We ran revPBE on Mg3PAs (Cmme) (+2.4% uniaxial strain along [001]) and found that its calculated band gap Eg is 0.5 eV.
We ran DFT (PBEsol) on Hf₂TaNbC₄ (Cmmm, no. 65) and found that its calculated band gap Eg is 0.0 eV.
When rock-salt RbCl (Fm-3m) is calculated with GW (G0W0@PBE), the calculated band gap Eg is 7.8 eV. When it is measured, the band gap is 8.2 eV (NaCl type).
When In2GaAlN4 (R3m) is calculated with mBJ, the calculated band gap Eg is 1.3 eV.
We ran LDA+U on Pb₂CuO₂Cl₂ (I4/mmm, no. 139) (on the lattice of Ca2CuO2Cl2) and found that its calculated band gap Eg is 0.0 eV.
We ran DFT (PBEsol) on cubic Laves phase SrIr₂ (+2% biaxial strain in the (001) plane) and found that its calculated band gap Eg is 0.0 eV. Measurements on unstrained SrIr2 (Laves, Fd-3m) find a band gap of 0 eV (a metal, no gap).
We ran HSE06@PBE on Nb₂O₅ (niobium pentoxide) (P2/m, no. 10) (-1% uniaxial strain along [010]) and found that its calculated band gap Eg is 3.6 eV. In experiments on unstrained Nb2O5 (monoclinic, P2/m), the band gap is 3.1 eV (powder, diffuse reflectance spectroscopy).
We ran HSE06@PBE on a freestanding sheet of PbS (lead sulfide) and found that its calculated band gap Eg is 2.2 eV.
When GaY₂N₃ (P3m1, no. 156) is calculated with DFT (PBE), the calculated band gap Eg is 0.6 eV.
We ran DFT (PBE) on AgBF4 (Cmcm) (on the lattice of NaBF4) and found that its calculated band gap Eg is 3.2 eV.
When Cu₂GaVSe₄ (I4̄, no. 82) (on the lattice of Cu2GaAlSe4) is calculated with DFT (PBE), the calculated band gap Eg is 0.4 eV.
When Al₃Te₄ (Fd3̄m, no. 227) (on the lattice of Ga3Te4) is calculated with DFT (PBE), the calculated band gap Eg is 0.0 eV.
We ran DFT (LDA) on CdSc2Te4 (I-4) and found that its calculated band gap Eg is 1.4 eV.
When WMoO₆ (P2₁/m, no. 11) (+3% biaxial strain in the (001) plane) is calculated with PBE0@PBE, the calculated band gap Eg is 3.9 eV.
When Ca₆MgTl (R3̄m, no. 166) (+3% biaxial strain in the (0001) plane) is calculated with DFT (PBEsol), the calculated band gap Eg is 0.0 eV.
We ran DFT (r2SCAN) on LuAgOS (I4̄m2, no. 119) and found that its calculated band gap Eg is 0.1 eV.